Simulation summary

1. Ga5InN5As in P3m1, no. 156: DFT (PBEsol) bulk elastic modulus 138 GPa
2. Lu4Ba3O9 in R32, no. 155, (0001) plane strained biaxially by +2%: DFT (r2SCAN) volume per atom 16.7 Å3/atom; vs lab value: unstrained Lu4Ba3O9 (R3): volume = 16.24 Å³/atom (diffraction)
3. W4ZrSc in F-43m, no. 216: PET-OMAD-S (machine-learned potential) (remark: without LO-TO splitting) highest-frequency Γ mode without LO–TO splitting 263 cm⁻¹
4. ZnMg3STe3 in Pmm2, no. 25: DFT (r2SCAN) volume per atom 29.4 Å3/atom
5. AlGaInAs3 in P3m1, no. 156, [0001] axis strained uniaxially by +1.5%: DFT (PBEsol) volume per atom 24.7 Å3/atom
6. Al5Mo3 in Cmmm, no. 65: DFT (LDA) density of electronic states g(E) within roughly 0.2 eV on either side of the Fermi level 0.666 states/eV per atom
7. In4Se3S in R3m, no. 160: TM computed minimum vertical band gap 0.734 eV
8. CuAg2Mo in I4/mmm, no. 139: DFT (r2SCAN) elastic tensor component C13 141.8 GPa, elastic tensor component C33 198.2 GPa, elastic tensor component C44 77.53 GPa, Voigt-Reuss-Hill Poisson ratio ν_VRH 0.366, aggregate compressional wave velocity VP 4.671 km s⁻¹, transverse elastic wave velocity in the polycrystal 2.145 km s⁻¹
9. ZnSrO2 in P3121, no. 152: SevenNet-l3i5 (machine-learned potential) heat of formation -2.08 eV/atom
10. Cr3V2 in I4/mmm, no. 139: WC density of electronic states g(E) within roughly 0.4 eV on either side of the Fermi level 0.778 states/eV per atom
11. AuPt2 in Immm, no. 71: DFT (PBEsol) EPC constant λ 0.363, electronic mean free path at room temperature 9.093 nm
12. Er2BiS2 in I4/mmm: DFT (PBEsol) (remark: doubtful) density of electronic states g(E) within roughly 0.2 eV on either side of the Fermi level 3.257 states/eV per atom
13. Al4InN5 in Imm2, no. 44: DFT (r2SCAN) volume per atom 11.3 Å3/atom
14. ZnCdMg2O4 in P-4m2, no. 115, [001] axis strained uniaxially by +1%: DFT (PBEsol) computed energy gap 1.30 eV
15. CoNiCuGa2 in P3m1: OFR2 heat of formation -0.16 eV/atom
16. Pt2BaAs in I-42d, no. 122: HISS lowest ω_opt(Γ) (< 0 if imaginary) 25.18 cm⁻¹
17. Ba2NiZnAs2 in P-6m2: DFT (r2SCAN) (remark: doubtful) resistivity ρ at 300 K 111.1 μΩ·cm
18. Ga2Al2As3Bi in Fmm2, no. 42: DFT (r2SCAN) heat of formation -0.37 eV/atom
19. SnPdAg in Imm2, no. 44: PET-OMat-S (machine-learned potential) heat of formation -0.26 eV/atom
20. GeSi2 in I41/amd: DFT (LDA) heat of formation 0.01 eV/atom
21. Al2InAs3 in I-4m2, no. 119: MACE-MPA-0 (machine-learned potential) lowest ω_opt(Γ) (< 0 if imaginary) 69.27 cm⁻¹
22. Tl2MoNaF6 in Fm-3m, no. 225: HISS lowest ω_opt(Γ) (< 0 if imaginary) 18.20 cm⁻¹
23. CuNiMg2 in Fm-3m, no. 225: EAM (force field) (remark: without LO-TO splitting) highest-frequency Γ mode without LO–TO splitting 286 cm⁻¹
24. NaTaN2 in R-3m: DFT (PBEsol) electron effective mass m* 0.60 mₑ
25. corundum-type V2O3, (10-10) plane strained biaxially by -2.4%: PET-OMat-S (machine-learned potential) volume per atom 10.5 Å3/atom; vs lab value: unstrained V2O3 (R-3c): volume = 9.88 Å³/atom (diffraction)
26. V5RuGe2 in P-4m2: optB86b-vdW density of electronic states g(E) within roughly 0.2 eV on either side of the Fermi level 0.542 states/eV per atom
27. CuRh2Ir2 in Cm, no. 8, under 10 GPa: DFT (PBEsol) density of electronic states g(E) within roughly 0.2 eV on either side of the Fermi level 0.930 states/eV per atom
28. Zr4N in Pm-3m: DFT (r2SCAN) density of electronic states g(E) within roughly 0.2 eV on either side of the Fermi level 0.794 states/eV per atom, Voigt–Reuss–Hill shear modulus 72.98 GPa, Young's modulus (Voigt–Reuss–Hill average) 185.9 GPa, elastic tensor component C11 208.0 GPa, elastic tensor component C12 101.7 GPa, elastic tensor component C44 90.21 GPa
29. epsilon-Mn4N: DFT (LDA) density of electronic states g(E) within roughly 0.2 eV on either side of the Fermi level 1.426 states/eV per atom, degree of spin polarisation around EF 16.77 %, maximum spin magnetic moment on a single atom 3.136 μB; vs lab value: ordered moment = 0.9 μB (perovskite type, for Mn, Mn(f) site, antiparallel to Mn(e))
30. Rb2AsOF5 in I4mm: DFT (r2SCAN) static dielectric constant κ 4.9
31. As2Te5 in Fdd2: PET-MAD-S 1.6 (machine-learned potential) (remark: without LO-TO splitting) highest-frequency Γ mode without LO–TO splitting 213 cm⁻¹
32. 2H-SnS2 in P-3m1, no. 164, (10-10) plane strained biaxially by -1.6%: r2SCANh computed energy gap 2.37 eV; vs lab value: unstrained SnS2 (CdI2 type, berndtite, P-3m1): band gap = 2.2 eV